[r2SCAN+U] TiCu2O4 [No. 88]: calculated minimum direct band gap = 1.80 eV
[r2SCAN+U] Tm2CuS2O14Te2 [No. 2] (remark: 4f moments left out): magnetization M = 0.00 μB per atom
[r2SCAN+rVV10] AgNbO3 (silver niobate) [No. 161]: frequency of the lowest Γ-point optical mode = 67 cm-1, highest optical phonon frequency for q → 0 including the nonanalytic term = 896 cm-1
[r2SCAN+U] NiBaRa2O4 [No. 129]: ΔH_f = -2.30 eV/atom
[r2SCAN+U] NiNa6O4 [No. 9]: ΔH_f = -1.36 eV/atom
[MPB, on r2SCAN with the gap of HSE06] ZnCuAgSiTe4 [No. 7], gap: HSE06, wavelength: 1550, height: 310: minimum waveguide pitch (two guides, λ = 1550 nm) = 1218 nm
[r2SCAN] Cu3Ni5Mn2Gd2 [No. 160]: ΔH_f = -0.24 eV/atom
[r2SCAN+U] WTiO5 [No. 8]: average volume per atom = 13.2 A^3/atom
[perturbation theory (r2SCAN)] ordered AuIn0.5Ga0.5Te2 [No. 82]: AMSET input high-frequency relative permittivity = 8.4
[r2SCAN] PbBa3O [No. 194]: average volume per atom = 33.6 A^3/atom [experimental value: PbBa3O (Pm-3m): volume 32.54 Å³/atom (diffraction)]
[r2SCAN] ordered Hf0.5Ti0.5O2 [No. 29]: density = 7.45 g/cm3, energy above the lowest-energy combination of other phases = 20 meV per atom, E_coh = 7.28 eV/atom [experimental value: Hf0.5Ti0.5O2 (Pbcn): density 7.21 g/cm³]
[r2SCAN] Fe2Sr2O5 [No. 46], (411) surface plane (remark: may be polar): surface energy γ = 1.14 J m⁻²
[HSE06] RhCrF6 [No. 148], temperature: 300: relative weight of the four-phonon channel in the scattering of phonons that carry heat, from HSE06-based Boltzmann transport at 300 K = 6.7 %, phonon MFP at 50% of cumulative κ_L at 300 K from the HSE06 Boltzmann transport equation = 49.7 nm
[r2SCAN] Cu2MgZrO4 [P2/m]: modulus of rigidity (G) = 47 GPa, Young's modulus of elasticity = 126 GPa
[r2SCAN] Bi12GeO20 [No. 197], (110) surface plane (remark: perhaps lowered by a distortion): surface energy γ = 0.81 J m⁻²
[r2SCAN+D4] Sb5Te4 [P-3m1]: ΔH_f = -0.03 eV/atom